Cs1 F6 Li1 Pd1 (space group No. 149)
functional: r²SCAN shifted to the HSE06 gap
static refractive index n(0): 1.57
ion-clamped dielectric constant: 2.47
n at 589 nm: 1.60
long-wavelength birefringence: 0.012
589 nm birefringence: 0.013
Abbe number V_d: 33

Cs2TcF7 (space group C2/c)
functional: r²SCAN shifted to the HSE06 gap
static refractive index n(0): 1.60
ion-clamped dielectric constant: 2.55
n at 589 nm: 1.61
long-wavelength birefringence: 0.045
589 nm birefringence: 0.048
Abbe number V_d: 50

margarite-2M1 (CaAl₄Si₂O₁₀(OH)₂)
functional: r²SCAN shifted to the HSE06 gap
static refractive index n(0): 1.62
ion-clamped dielectric constant: 2.63
n at 589 nm: 1.63
long-wavelength birefringence: 0.009
589 nm birefringence: 0.009
Abbe number V_d: 79
expt.: refractive index = 1.643 (margarite, at 589 nm), size of the birefringence = 0.01 (margarite, at 589 nm)

C15H14ClN (space group Cc)
functional: r²SCAN+rVV10 shifted to the HSE06 gap
static refractive index n(0): 1.84
ion-clamped dielectric constant: 3.38
n at 589 nm: 1.93
long-wavelength birefringence: 0.499
589 nm birefringence: 0.637
Abbe number V_d: 11

CoH₄C₆O₃ (space group No. 2)
functional: r²SCAN+rVV10 shifted to the HSE06 gap
static refractive index n(0): 1.84
ion-clamped dielectric constant: 3.37
n at 589 nm: 1.89
long-wavelength birefringence: 0.066
589 nm birefringence: 0.091
Abbe number V_d: 21

RbBaPaO4 (space group I4mm)
functional: r²SCAN shifted to the HSE06 gap+SOC
static refractive index n(0): 1.85
ion-clamped dielectric constant: 3.42
n at 589 nm: 1.88
long-wavelength birefringence: 0.069
589 nm birefringence: 0.071
Abbe number V_d: 43

RuO(PO4) (space group C2/c)
functional: r²SCAN shifted to the HSE06 gap
static refractive index n(0): 2.76
ion-clamped dielectric constant: 7.60
n at 589 nm: 3.65
long-wavelength birefringence: 1.158
589 nm birefringence: 2.144
direct absorption onset at α = 1 μm⁻¹: 1.82 eV

bismuth titanate (space group No. 12)
functional: r²SCAN shifted to the HSE06 gap
static refractive index n(0): 2.39
ion-clamped dielectric constant: 5.69
n at 589 nm: 2.47
long-wavelength birefringence: 0.108
589 nm birefringence: 0.125
Abbe number V_d: 22
expt.: Bi4Ti3O12 (phase not stated): refractive index = 2.59 (single crystal)

Bi1 Br6 K1 Rb2 (space group No. 14)
functional: r²SCAN+rVV10 shifted to the HSE06 gap
static refractive index n(0): 1.87
ion-clamped dielectric constant: 3.48
n at 589 nm: 1.93
long-wavelength birefringence: 0.012
589 nm birefringence: 0.013
Abbe number V_d: 18

Cs1 Li1 Pr2 S4 (space group No. 63)
functional: r²SCAN+rVV10 shifted to the HSE06 gap
static refractive index n(0): 2.25
ion-clamped dielectric constant: 5.07
n at 589 nm: 2.38
long-wavelength birefringence: 0.049
589 nm birefringence: 0.067
direct absorption onset at α = 1 μm⁻¹: 3.08 eV

K1 La2 Nb1 O6 (space group No. 12)
functional: r²SCAN shifted to the HSE06 gap
static refractive index n(0): 1.96
ion-clamped dielectric constant: 3.85
n at 589 nm: 2.00
long-wavelength birefringence: 0.021
589 nm birefringence: 0.023
Abbe number V_d: 37

C2 K2 Pd1 (space group No. 164)
functional: r²SCAN shifted to the HSE06 gap
static refractive index n(0): 2.20
ion-clamped dielectric constant: 4.84
n at 589 nm: 2.62
long-wavelength birefringence: 0.749
589 nm birefringence: 1.394
direct absorption onset at α = 1 μm⁻¹: 2.30 eV

SrZr(BO3)2 (space group R-3)
functional: r²SCAN shifted to the HSE06 gap
static refractive index n(0): 1.75
ion-clamped dielectric constant: 3.08
n at 589 nm: 1.78
long-wavelength birefringence: 0.075
589 nm birefringence: 0.079
Abbe number V_d: 52

bromopyromorphite (Pb₅(PO₄)₃Br)
functional: r²SCAN shifted to the HSE06 gap+SOC
static refractive index n(0): 2.07
ion-clamped dielectric constant: 4.28
n at 589 nm: 2.13
long-wavelength birefringence: 0.009
589 nm birefringence: 0.011
Abbe number V_d: 24

Ga2 O7 Pt2 (space group No. 227)
functional: r²SCAN shifted to the HSE06 gap
static refractive index n(0): 2.50
ion-clamped dielectric constant: 6.25
n at 589 nm: 2.60
Abbe number V_d: 21
direct absorption onset at α = 1 μm⁻¹: 4.41 eV
calculated onset energy in excess of the band gap E_g: 0.04 eV

Mn2 O6 Sb1 V1 (space group No. 14)
functional: r²SCAN+U shifted to the HSE06 gap
static refractive index n(0): 2.04
ion-clamped dielectric constant: 4.16
n at 589 nm: 2.09
long-wavelength birefringence: 0.060
589 nm birefringence: 0.072
Abbe number V_d: 27

Be1 Cd4 Te5 (space group No. 82)
functional: r²SCAN shifted to the HSE06 gap+SOC
static refractive index n(0): 2.69
ion-clamped dielectric constant: 7.25
n at 589 nm: 3.01
long-wavelength birefringence: 0.014
589 nm birefringence: 0.008
direct absorption onset at α = 1 μm⁻¹: 1.85 eV

Ba1 Ge3 K4 O9 (space group No. 5)
functional: r²SCAN shifted to the HSE06 gap
static refractive index n(0): 1.65
ion-clamped dielectric constant: 2.72
n at 589 nm: 1.67
long-wavelength birefringence: 0.010
589 nm birefringence: 0.010
Abbe number V_d: 47

Al2 Bi3 Rb3 (space group No. 63)
functional: r²SCAN shifted to the HSE06 gap+SOC
static refractive index n(0): 3.23
ion-clamped dielectric constant: 10.4
n at 589 nm: 3.26
long-wavelength birefringence: 0.931
589 nm birefringence: 0.266
direct absorption onset at α = 1 μm⁻¹: 0.84 eV

copper tungstate (space group No. 2)
functional: r²SCAN shifted to the HSE06 gap
static refractive index n(0): 2.14
ion-clamped dielectric constant: 4.59
n at 589 nm: 2.21
long-wavelength birefringence: 0.303
589 nm birefringence: 0.363
Abbe number V_d: 22
expt.: electronic permittivity = 4.5 (along c, fit to index dispersion from interference fringes)

ordered Cs₂Ga₂.₅Al₀.₅ (space group No. 5)
functional: r²SCAN shifted to the HSE06 gap
static refractive index n(0): 3.21
ion-clamped dielectric constant: 10.3
n at 589 nm: 3.56
long-wavelength birefringence: 0.637
589 nm birefringence: 0.589
direct absorption onset at α = 1 μm⁻¹: 0.82 eV

K2 O6 S2 Se1 (space group No. 14)
functional: r²SCAN shifted to the HSE06 gap
static refractive index n(0): 1.68
ion-clamped dielectric constant: 2.82
n at 589 nm: 1.71
long-wavelength birefringence: 0.133
589 nm birefringence: 0.152
Abbe number V_d: 31

At1 F1 Sr1 (space group No. 129)
functional: r²SCAN+rVV10 shifted to the HSE06 gap
static refractive index n(0): 1.99
ion-clamped dielectric constant: 3.94
n at 589 nm: 2.05
long-wavelength birefringence: 0.076
589 nm birefringence: 0.089
Abbe number V_d: 22

iron tetraphosphide (space group No. 15)
functional: r²SCAN shifted to the HSE06 gap
static refractive index n(0): 3.62
ion-clamped dielectric constant: 13.1
n at 589 nm: 4.12
long-wavelength birefringence: 0.223
589 nm birefringence: 0.587
direct absorption onset at α = 1 μm⁻¹: 2.29 eV